compound & symmetry & system & theory & remark & result & expt. \\
\hline
Al$_3$B$_5$P$_8$ & Pm & - & PBE+D3(BJ) & - & density of states within about 0.4 eV of the Fermi energy 0.174 states/eV per atom & - \\
RhCo$_2$ & C2/m & - & LDA & doubtful: it includes the strain energy of another functional's geometry & E$_{form}$ 0.15 eV per atom & - \\
Sb8Te3Se9 & Pm & +1% uniaxial strain along [010] & PBE+D3(BJ) & - & strain energy per atom 0.492 meV/atom; σ (uniaxial, tension positive) 0.582 GPa & - \\
In$_3$Pb & Cmmm & - & PET-OMAD-S (machine-learned potential) & doubtful & shear modulus (VRH average) 7.51 GPa; Young's modulus (Voigt–Reuss–Hill average) 21.26 GPa; Voigt-Reuss-Hill Poisson ratio ν$_{VRH}$ 0.416; longitudinal sound velocity v$_l$ (polycrystalline) 2.469 km s⁻¹; isotropic aggregate V$_S$ 0.937 km s⁻¹; θ$_D$^el 105.8 K & - \\
Bi3AsO7 & P-1 & - & PBE0@PBE & - & theoretical minimum direct band gap 4.121 eV & - \\
ordered Sb$_2$S$_{1.5}$Se$_{1.5}$ & P2$_1$/m & -0.5% (001) biaxial strain & r2SCAN+D3(BJ) & - & maximum distance from Sb to its first-shell neighbors 3.466 Å; (001) out-of-plane strain 0.489 % & - \\
Pb$_3$GeSn$_2$ & Cm & - & RPBE & - & density of states within about 0.2 eV of the Fermi energy 0.189 states/eV per atom & - \\
InGa3Se4 & P3m1 & - & PBE+D3(BJ) & without LO-TO splitting & highest Γ-point phonon frequency 297 cm^-1 & - \\
arsenic(V) fluoride & I4/m & at 0.5 gigapascals & PBE+D3(BJ) & - & cell volume per atom 13.2 Å^3/atom & AsF5 (P63/mmc) at ambient pressure: volume 15.42 Å³/atom (diffraction) \\
Al$_2$NP & R3m & - & LDA & - & cell volume per atom 14.6 Å^3/atom & - \\
Mn2PtPd & Pmmm & +1.2% uniaxial strain along [100] & PBE & - & largest atomic spin magnetic moment 3.781 μB & unstrained Mn2PtPd (L1_0 (CuAu-I type), Pt/Pd disordered, P4/mmm): ordered moment 4.093 μB (for Mn, 296 K, neutron powder diffraction) \\
Bi2VAsO8 & I-4 & +0.8% biaxial strain in the (110) plane & PBE & doubtful & electron band mass 2.35 m_e & - \\
Cd$_3$Al$_2$SnO$_8$ & Cm & - & MACE-MPA-0 (machine-learned potential) & - & E$_{form}$ -1.96 eV per atom & - \\
zinc-blende SiGe & F-43m & -1% uniaxial strain along [111] & GFN1-xTB (tight binding) & - & theoretical minimum direct band gap 1.821 eV & - \\
BaSrHf2O6 & Cmmm, #65 & uniaxial [100] strain of +1.5%, laterally clamped & PBE & - & theoretical band gap 3.56 eV & - \\
HgZn$_3$S$_3$Se & P3m1 & - & PBE0@PBE & - & theoretical minimum direct band gap 1.678 eV & - \\
manganese monoselenide & Cmc2$_1$ & uniaxial strain ∥ [010]: -1% & PBEsol & - & maximum distance from Se to its first-shell neighbors 2.470 Å; ⟨ε$_⊥$⟩ 0.337 % & - \\
Ni$_2$InSn & Fm$\bar{3}$m & - & PBEsol & - & minimum optical phonon frequency ω$_{min}$ at the Γ point (imaginary modes negative) 108.7 cm^-1 & - \\
thallium antimony disulfide & R$\bar{3}$m & - & r2SCANh & - & theoretical minimum direct band gap 0.689 eV & TlSbS2 (P-1): smallest direct gap 1.69 eV (300 K, reflectivity) \\
A15 V3Ge & Pm-3n & on the lattice of V3Si & PBEsol & - & theoretical band gap 0.00 eV & unstrained V3Ge (Pm-3n): band gap 0 eV (a metal, no gap) \\
AlGa2InO6 & Cm & - & r2SCAN & doubtful & b lattice parameter 3.113 Å; c-axis lattice parameter 6.631 Å; average nearest-neighbor distance 1.860 Å; shortest bond length from In to its first coordination sphere 2.092 Å; maximum distance from In to its first-shell neighbors 2.157 Å & - \\
FeCo$_4$Ni & P3m1 & -0.5% (0001) biaxial strain & optB88-vdW & - & cell volume per atom 10.8 Å^3/atom & - \\
Ca$_4$Al$_2$Mn$_2$O$_{11}$ & P4/mmm & - & PBE & not the ground state & E$_{form}$ -2.54 eV per atom & - \\
CaF2 & Fm-3m & -0.5% biaxial strain in the (111) plane & r2SCAN & - & electron band mass 0.56 m_e & - \\
Sc$_6$GaN$_7$ & R$\bar{3}$m & lattice parameters set to Sc$_6$InN$_7$ values & optB86b-vdW & - & theoretical minimum direct band gap 1.186 eV & - \\
HfAg$_5$Sn$_2$ & Pmm2 & - & MACE-MPA-0 (machine-learned potential) & - & minimum optical phonon frequency ω$_{min}$ at the Γ point (imaginary modes negative) 41.86 cm^-1 & - \\
CsPbSnI$_5$ & Fmmm & uniaxial strain ∥ [010]: +0.5% & revPBE+D3(BJ) & - & cell volume per atom 40.5 Å^3/atom & - \\
TaNbC2 & P-6 & +1.5% uniaxial strain along [0001] & PBEsol & - & density of states within about 0.4 eV of the Fermi energy 0.556 states/eV per atom & - \\
CrNi$_3$Tl$_2$Se$_4$ & P$\bar{4}$m2 & uniaxial strain ∥ [001]: -0.5% & SevenNet-0 (machine-learned potential) & doubtful: it relaxed to a cell whose proportions differ from the given one's by over 8% & strain energy per atom 0.032 meV/atom; σ (uniaxial, tension positive) -0.100 GPa & - \\
Ca$_3$MnReSe$_7$ & I4mm & - & PBE & - & net magnetization 0.36 μ_B/atom & - \\
rock-salt AlAs & Fm-3m & - & PBE & - & density of states within about 0.2 eV of the Fermi energy 0.420 states/eV per atom; average v$_F$ 7.424 10⁵ m/s & - \\
CaMgBiF & P4/nmm & - & PBEsol & - & cell volume per atom 21.9 Å^3/atom & - \\